Simulation summary

We ran PET-OMat-S (machine-learned potential) on WTeMoO₉ in #156 and found that its compression modulus is 197 GPa.
When ordered NiGe₀.₅Si₀.₅ in #26 is calculated with PET-OMat-S (machine-learned potential), the compression modulus is 148 GPa.
We ran PET-MAD-S 1.6 (machine-learned potential) on Ga₂Al₂Sb₃As in #160 and found that its compression modulus is 55 GPa.
When aluminium nitride is calculated with r²SCAN+D3(BJ), the compression modulus is 214 GPa. When AlN (P63mc) is measured, the bulk modulus is 220 GPa (wurtzite).
When W₃MoS₆Se₂ in #8 is calculated with SevenNet-l3i5+D3(BJ) (machine-learned potential), the compression modulus is 62 GPa.
We ran PBEsol on ordered W₀.₅Mo₀.₅N in #156 and found that its compression modulus is 305 GPa.
When ordered In₁.₅Ga₀.₅S₃ in #146 is calculated with PBE, the compression modulus is 73 GPa.
When WCrSi₄ in #65 is calculated with LDA, the compression modulus is 224 GPa.
We ran MACE-MPA-0 (machine-learned potential) on RuIrO₄ in #113 and found that its compression modulus is 247 GPa.
We ran PET-MAD-S 1.6 (machine-learned potential) on NbW₃C₄ in #221 and found that its compression modulus is 320 GPa.
When In₂AlN₃ in #8 is calculated with r²SCAN+D3(BJ)-ATM, the compression modulus is 163 GPa.
We ran r²SCAN on silver gallium ditelluride in #122 and found that its compression modulus is 47 GPa. In experiments on it, the bulk modulus is 41.2 GPa (by x-ray diffraction under pressure, on a powder).
When BaSrZnTeO₆ in #216 is calculated with PBEsol+U, the compression modulus is 135 GPa.
When Fe₄Co₂NiPd in #51 is calculated with PET-OMat-S (machine-learned potential) (remark: doubtful: it relaxed to a cell whose proportions differ from the given one's by over 8%), the compression modulus is 172 GPa.
We ran PET-OMAD-S (machine-learned potential) on ScNbC₂ in #166 and found that its compression modulus is 214 GPa.
When SrCa₂AsBr₃ in #123 is calculated with LDA, the compression modulus is 41 GPa.
When BiSbSe2Te in C2/m is calculated with SevenNet-0+D3(BJ) (machine-learned potential), the compression modulus is 44 GPa. In the lab, BiSbSe2Te (alloy, R-3m) shows a bulk modulus of 46.5 GPa (high-pressure X-ray diffraction).
We ran SevenNet-l3i5 (machine-learned potential) on ThMn₂Ge₂ in #139 and found that its compression modulus is 101 GPa.
When HfTiV₂O₈ in #6 is calculated with MACE-MPA-0 (machine-learned potential), the compression modulus is 77 GPa.
We ran PET-OMat-S (machine-learned potential) on Th3Co3Sn2Pb in Amm2 and found that its compression modulus is 104 GPa.
We ran optB88-vdW on HfTiCl8 in P2 and found that its compression modulus is 18 GPa.
When Tl₃AsSeS₂ in #8 is calculated with PET-OMat-S (machine-learned potential), the compression modulus is 12 GPa.
We ran SevenNet-0 (machine-learned potential) on MgSn₃Ge₂Si₂N₈ in #1 and found that its compression modulus is 93 GPa.
We ran PET-OMat-S (machine-learned potential) on InGa3SbP3 in R3m and found that its compression modulus is 59 GPa.
We ran MACE-MPA-0 (machine-learned potential) on PtNiCu₂ in #25 and found that its compression modulus is 168 GPa.
We ran MACE-MPA-0 (machine-learned potential) on InGaSc₂O₆ in #146 and found that its compression modulus is 166 GPa.
When Al₃InPAs₃ in #25 is calculated with PBE, the compression modulus is 66 GPa.
We ran PBEsol on SrCa₅SnGeO₂ in #38 and found that its compression modulus is 59 GPa.
When ordered Mg₂.₅Zn₂.₅Ag in #6 is calculated with PET-OMAD-S (machine-learned potential), the compression modulus is 56 GPa.
We ran SevenNet-0 (machine-learned potential) on Nb₂VSnO₈ in #44 and found that its compression modulus is 145 GPa.
When RbKGeF₆ in #156 is calculated with PBE (remark: doubtful), the compression modulus is 5 GPa.
When TaTi2NbO8 in Pmmm is calculated with MACE-MPA-0 (machine-learned potential), the compression modulus is 199 GPa.